Compound  Space group  Case  Functional  Remark  Result  experiment
TiW7  P4/mmm  -  r²SCAN+rVV10  -  shear modulus 137 GPa; Young's modulus 357 GPa  -
tetragonal Fe2ZrSi2  I4/mmm, no. 139  (001) face  RPBE  relaxed again to a c axis 11% shorter than its try's  Ead of H using RPBE -0.19 eV; Ead of N using RPBE -0.70 eV; RPBE adsorption energy difference E_ads(H) − E_ads(N) 0.51 eV  -
triclinic SrMgCoP2O8  P-1, no. 2  -  r²SCAN+U  -  mass density 3.91 g/cm^3; ΔE vs. competing phases 9 meV per atom  -
cubic barium stannate  Pm-3m, no. 221  -  r2SCAN  -  cell volume per atom 14.1 Å³ per atom  volume 13.87 Å³/atom (diffraction)
tetragonal platinum(II) oxide  P42/mmc, no. 131  -  PBEsol  -  ΔEf -0.28 eV atom⁻¹  formation enthalpy -71.18 kJ/mol (298 K)
Hf11N12  P-1  (001) surface  r2SCAN  on (001), with the saddle 0.60 eV below the gas  energy barrier for dissociating gaseous H2O on the surface (r²SCAN) 0.00 eV  -
MgAl10O16  R3m  -  r2SCAN  -  shear modulus 114 GPa; Young's modulus 291 GPa  -
monoclinic Y8C3O2  C2/m, no. 12  -  r²SCAN+rVV10  -  shear modulus 56 GPa; Young's modulus 138 GPa  -
orthorhombic GaNi3Mn  Amm2, no. 38  -  r2SCAN  -  ΔEf -0.31 eV atom⁻¹  -
tetragonal Pd5Tb2Ge2  P4/mmm, no. 123  (112) face  r2SCAN  -  electron work function 4.33 eV  -
monoclinic Zr3Sc2N4  C2/m, no. 12  -  r2SCAN  -  magnetic moment per atom 0.00 μB/atom  -
orthorhombic BeCdSe2  Pna21, no. 33  (010) face  r²SCAN+rVV10  -  valence band maximum below the vacuum level 6.14 eV  -
ilmenite-type zinc metatitanate  -  -  r2SCAN  -  electron polaron level below the CBM 1.31 eV; energy gain on self-trapping of an excess electron 0.50 eV  -
hexagonal InY3  P63/mmc, no. 194  (20-21) face  r2SCAN  -  surface energy σ 0.99 J/m^2  -
Pb2Mg(BO3)2  C2/c  neutral O vacancy  r2SCAN  -  vacancy-induced Δμ_tot 0.00 μ_B  -
Ti2S  Pnnm  -  r2SCAN  -  bulk modulus B0 157 GPa  -